Computed values

InCu₄La (Cmmm) by r²SCAN => volume 17.4 Å³/atom
WMoSe₃Te (P3m1) by LDA => volume 20.6 Å³/atom
EuSi2 (P6/mmm) by PBEsol (remark: not the ground state) => volume 19.4 Å³/atom [expt.: volume 21.24 Å³/atom (diffraction)]
ordered BCl₁.₅I₁.₅ (Pm), external pressure of 4.5 GPa by rVV10 => volume 25.5 Å³/atom
InCrAu₂O₄ (C2/m) by r²SCAN (remark: not the ground state) => volume 13.3 Å³/atom
YPd6Sb (P4/mmm) by optPBE-vdW => volume 17.3 Å³/atom
Ba2Bi2O7 (Imma) by HSE06 => volume 16.2 Å³/atom
SnZn₂Zr₂ (Cmmm) by PET-OMat-S (machine-learned potential) => volume 19.2 Å³/atom
hafnium(IV) nitride (Hf₃N₄) (C2/m), (001) in-plane biaxial strain of -2.25% by vdW-DF2 => volume 13.4 Å³/atom [expt.: unstrained Hf3N4 (I-43d): volume 10.75 Å³/atom (diffraction)]
antimonselite (antimony selenide), (100) in-plane biaxial strain of -1% by PET-OMat-S+D3(BJ) (machine-learned potential) => volume 26.1 Å³/atom [expt.: unstrained Sb2Se3 (Pnma): volume 27.09 Å³/atom (diffraction)]
Sr₂SBr₂ (R3̄m) by optB86b-vdW => volume 32.3 Å³/atom
CdCa₂Si (Fm3̄m) by TM => volume 24.3 Å³/atom
CaNiF6 (R-3) by r²SCAN => volume 12.8 Å³/atom
ZnPb₃STe₂Se (Pm), uniaxial [001] strain of +1.2% by r²SCAN => volume 31.5 Å³/atom
TiSi2-type Al₂Ru, uniaxial [010] strain of -1.5% by LAK => volume 13.9 Å³/atom
Sr2ZnMoO6 (I4/m) by SevenNet-0 (machine-learned potential) => volume 12.9 Å³/atom [expt.: volume 12.46 Å³/atom (diffraction)]
germanium selenide (GeSe) (P3m1) by SCAN+rVV10 => volume 26.4 Å³/atom [expt.: GeSe (Pnma): volume 22.57 Å³/atom (diffraction)]
Ir₂Hf₂Ca (Fmmm) by r²SCAN => volume 21.9 Å³/atom
ordered AlP₀.₇₅As₀.₂₅ (R3m), external pressure of 6 GPa by PET-OMAD-S+D3(BJ) (machine-learned potential) => volume 19.3 Å³/atom
Sn₂ZnMgAs₄ (I4̄), (100) in-plane biaxial strain of +1% by PET-OMat-S (machine-learned potential) => volume 27.7 Å³/atom
Zn4SSe3 (P3m1) by LDA => volume 21.0 Å³/atom
CdZn3Se3Te (Pmm2), -1.2% uniaxial strain along [010] by LDA => volume 24.4 Å³/atom
Mg6TiO8 (Fm-3m), -0.75% uniaxial strain along [001] by rigid-ion Morse (force field) => volume 10.3 Å³/atom
Mg2HgZn2Se5 (I-4m2), at 1 GPa by PET-MAD-S 1.6+D3(BJ) (machine-learned potential) => volume 24.6 Å³/atom
potassium metagallate (KGaO₂) (P6₃/mmc) by SCAN+rVV10 => volume 12.0 Å³/atom [expt.: KGaO2 (Pbca): volume 15.07 Å³/atom (diffraction)]
ordered W₀.₇₅Mo₀.₂₅Ta₂ (Immm), external pressure of 4 GPa by N12 => volume 16.6 Å³/atom
ordered Ti₀.₂Zr₀.₈ (I4/m) by PBEsol => volume 21.1 Å³/atom
Sn₂Mg₂Sr (I4/mmm) by PBEsol => volume 27.6 Å³/atom
PtGeS₂Se (C2/m) by rVV10 => volume 23.4 Å³/atom
AlNb₂SiGe (Imm2) by HSE06 => volume 15.8 Å³/atom
Si₅GeP₆ (Cm) by HSE06+D3(BJ) => volume 19.4 Å³/atom
AlGaZnS₂O₂ (C2) by PBEsol => volume 16.2 Å³/atom